Computed values

ordered Mg0.75Cd0.25O (space group Pm-3m, cubic) by PBE (remark: doubtful) -> hole mass (harmonic mean over directions) 0.738 m_e
AlNbO4 (space group Pbcn), +2.4% biaxial strain in the (001) plane by PBEsol (remark: without LO-TO splitting) -> highest zone-center phonon frequency 811 cm-1
CoGeMo (space group P-62m, hexagonal) by PET-OMat-S (machine-learned potential) -> volume 13.5 Å³/atom
MnTe2Zn (space group Pmmm, orthorhombic) by HSE06 -> net magnetic moment 0.00 μB/atom
BGe2Sc2 (space group I4/mmm, tetragonal) by SevenNet-0 (machine-learned potential) (remark: doubtful: it relaxed to a cell whose proportions differ from the given one's by over 8%) -> shear modulus (Hill average) 10.30 GPa, Young's modulus (Hill average) 29.36 GPa, elastic constant C11 79.73 GPa, elastic constant C12 77.34 GPa, elastic constant C13 37.92 GPa, elastic constant C33 119.3 GPa
CoMnSc12Te4 (space group P-62m, hexagonal) by PBEsol -> formation energy -0.67 eV/atom
cesium hexafluorobromate (CsBrF6) (space group R-3, rhombohedral), -2.25% strain applied along the [0001] axis by PBE0@PBE -> calculated band gap 6.14 eV
cubic perovskite lead metagermanate, -1% strain applied along the [001] axis by PBEsol+D3 -> energy relative to the unstrained cell 0.876 meV/atom, uniaxial stress, positive in tension -2.417 GPa
Ni2Sc2SnTe (space group R3m, rhombohedral), at 6 GPa by GW (G₀W₀@PBE) -> calculated smallest direct gap 1.212 eV
Au5Ni3Sn8 (space group P-3m1, trigonal) by PET-OMat-S (machine-learned potential) (remark: without LO-TO splitting) -> highest zone-center phonon frequency 225 cm-1
CuMnO2 (space group P-1) by PBEsol -> volume 11.2 Å³/atom; vs observed: CuMnO2 (C2/m): volume 11.38 Å³/atom (diffraction)
C2MoTiW (space group R3m, rhombohedral) by PBE -> formation energy -0.25 eV/atom